Computed values

CaNiH3 (space group Pm-3m); r2SCAN; volume per atom 8.6 Å^3/atom; vs experiment: volume 8.96 Å³/atom (diffraction)